Calculated properties

Within LDA, magnesium germanium nitride(112̄0) (R3m) (6.4 Å thick film) is found to have a calculated band gap of 0.97 eV. Experimentally, MgGeN2 (Pna21) has a band gap of 4.28 eV (film, optical transmittance).